Computed values

## MgZrO3 [R3c]
r2SCAN results
one-dimensional rms displacement of Mg atoms at 0 K: 0.050 Å
one-dimensional rms displacement of Zr atoms at 0 K: 0.033 Å
one-dimensional rms displacement of O atoms at 0 K: 0.054 Å

## high-temperature clinopyroxene LiCrSi2O6
r2SCAN + SOC results
orbital moment of Cr with magnetisation in the [1 0 0.93] direction: -0.025 μ_B

## sillenite Bi12SiO20
r2SCAN results
polaron mass for electrons: 1.4 m_e

## PbZnMnF6 [P-31c]
r2SCAN + SOC results
m_orb(Mn) for M ∥ c: 0.002 μ_B
orbital magnetic moment of manganese with spins along [1 −1 0]: 0.002 μ_B

## C11H20AuClN4O [P-1]
r2SCAN+rVV10 results
electric field gradient V_zz at Au: -100 ×10²¹ V/m²
η_Q(Au): 0.12
modulus of the gold nuclear quadrupole coupling e²Qq/h: 1324 MHz
max. NQR freq. (Au): 664 MHz

## quaternary Heusler TiFeCoAl, holes
HSE06 + SOC results
thermoelectric power (TEP) at 300 K with doping of 1e+18 per cubic centimetre: 548 uV/K
thermoelectric power (TEP) at 300 K with doping of 1e+19 per cubic centimetre: 351 uV/K
thermoelectric power (TEP) at 300 K with doping of 1e+20 per cubic centimetre: 168 uV/K
thermoelectric power (TEP) at 300 K with doping of 1e+21 per cubic centimetre: 49 uV/K

## bcc Li
r2SCAN+D4 results
longitudinal acoustic velocity (v_L): 5.90 km s⁻¹
shear-wave speed: 2.87 km s⁻¹
Debye characteristic temperature: 312 K
lab value: longitudinal speed of sound = 6000 m/s, transverse speed of sound = 2.706 km/s (cubic, 0 K), Debye temperature = 335 K (calorimetric)

## Ti3AtCl7 [P1]
r2SCAN+U+rVV10 results
formation enthalpy: -1.72 eV per atom

## ErPt2 [Fd-3m]
r2SCAN0 results
formation enthalpy: -1.29 eV per atom
lab value: formation enthalpy = -323.3 kJ/mol, or -1.117 eV/atom (powder, direct synthesis calorimetry)

## Ba7Pd(BO3)6 [R-3], holes
HSE06 + SOC results
remark: The holes are so heavy that they may hop rather than move in bands, which the calculation assumes
highest power factor normalised by the relaxation time at 300 K: 8.6 ×10¹⁰ W/(m K² s)
highest power factor normalised by the relaxation time at 600 K: 8.9 ×10¹⁰ W/(m K² s)
highest power factor normalised by the relaxation time at 900 K: 8.8 ×10¹⁰ W/(m K² s)

## C2H6Ag2N12 [C2/c], holes
HSE06 + SOC results
thermoelectric power (TEP) at 300 K with doping of 1e+21 per cubic centimetre: 44 uV/K

## PrOBr [P4/nmm], N dopant on an O site (NO), in the growth regime where the defect forms most readily
r2SCAN+rVV10 with HSE06 band edges results
ΔH_f (E_F = E_VBM + E_g/2): 0.87 eV

## VTe3 [Cmcm]
r2SCAN results
asymptotic Curie temperature: -8.5 K

## LaFe2Al2B [P4/mmm]
r2SCAN results
asymptotic Curie temperature: -67 K

## Ba2Au6Si3 [P-62m]
r2SCAN results
η_Q(Si): 0.55

## tetradymite Bi2Te2S, Bi vacancy (VBi)
HSE06 results
(+/3+) level relative to the valence band maximum: 0.10 eV
(+/3+) level's depth below the conduction band minimum: 0.68 eV
(3−/+) level relative to the valence band maximum: 0.46 eV
(3−/+) level's depth below the conduction band minimum: 0.32 eV

## Zr6Co5Ru [Cmmm]
r2SCAN + SOC results
MAE/V: 0.014 MJ/m³
magnetocrystalline anisotropy (MCA): 0.0035 meV per magnetic atom

## glassy Si42.86N57.14 (at.%), N vacancy (VN), site-averaged
HSE06 results
remark: this method missed its lab check in oxides; a learned potential made the glass
vertical defect level above E_v, charge state 0 to +1: 0.83 eV
vertical trap depth below the conduction band edge for q = 0 → +1: 3.38 eV
vertical defect level above E_v, charge state 0 to -1: 3.48 eV
vertical trap depth below the conduction band edge for q = 0 → -1: 0.73 eV

## Mg2Ag3Au2 [C2/m]
r2SCAN results
modulus of the gold nuclear quadrupole coupling e²Qq/h: 76.0 MHz
max. NQR freq. (Au): 40.2 MHz

## Ti3Fe8Pt [P3m1]
r2SCAN results
electric field gradient V_zz at Pt: -1.09 ×10²¹ V/m²
η_Q(Pt): 0.00

## Zr3Co2Ru [Cmmm]
r2SCAN + SOC results
m_orb(Ru) for M ∥ c: 0.008 μ_B
orbital moment μ_L of Co for spins parallel to the a axis: 0.054 μ_B
orbital moment μ_L of Ru for spins parallel to the a axis: 0.004 μ_B

## Ta2Ir2Au [P4/mbm], 193Ir Mössbauer spectrum
r2SCAN results
quadrupolar splitting for Ir: -0.92 mm/s
electric field gradient V_zz at Ir: -5.99 ×10²¹ V/m²
η_Q(Ir): 0.07

## Ca3LaP2N [Immm]
HSE06 + SOC results
S (undoped, 900 K): -94 uV/K

## Ca2MgWO6 [P21/c], W-on-Mg antisite defect (WMg)
r2SCAN with HSE06 band edges results
(+/2+) level relative to the valence band maximum: 3.90 eV
(+/2+) level's depth below the conduction band minimum: 0.95 eV
(0/+) level relative to the valence band maximum: 4.43 eV
(0/+) level's depth below the conduction band minimum: 0.42 eV
(−/0) level relative to the valence band maximum: 4.60 eV
(−/0) level's depth below the conduction band minimum: 0.25 eV